DFT results

Experimentally, Co2FeAl (L2_1 Heusler, partly disordered, Fm-3m) has a saturation moment per atom of 1.323 μB (SQUID magnetometry). We ran r²SCAN+SOC on Co$_{2}$FeAl (P4/mmm) and found that its net magnetic moment μ is 1.25 Bohr magnetons per atom. When Ir$_{2}$CoCuAl$_{4}$ (C222) is calculated with PBEsol+SOC, the net magnetic moment μ is 0.15 Bohr magnetons per atom. When unstrained FePt3 (disordered fcc, Fm-3m) is measured, the saturation moment per atom is 1 μB (disordered by cold working, low temperature). We ran HSE06 hybrid DFT on isoferroplatinum (FePt$_{3}$) (-1.6% biaxial strain in the (001) plane) (remark: not the ground state) and found that its net magnetic moment μ is 1.32 Bohr magnetons per atom. When CsKFeGeTe$_{4}$ (I222) is calculated with r²SCAN+rVV10, the net magnetic moment μ is 0.50 Bohr magnetons per atom. When Fe$_{2}$Co$_{3}$Pd (P4mm) (on the lattice of Fe2Co3Ni) is calculated with DFT (PBEsol), the net magnetic moment μ is 1.61 Bohr magnetons per atom. We ran HSE06 hybrid DFT on CeSH (P63/mmc) and found that its net magnetic moment μ is 0.33 Bohr magnetons per atom. When CoMo3 (Immm) (+1% uniaxial strain along [001], other dimensions held) is calculated with HSE06 hybrid DFT, the net magnetic moment μ is 0.60 Bohr magnetons per atom. We ran DFT-LDA on FeIr$_{2}$Cd$_{3}$ (P4/mmm) (remark: not the ground state) and found that its net magnetic moment μ is 0.46 Bohr magnetons per atom.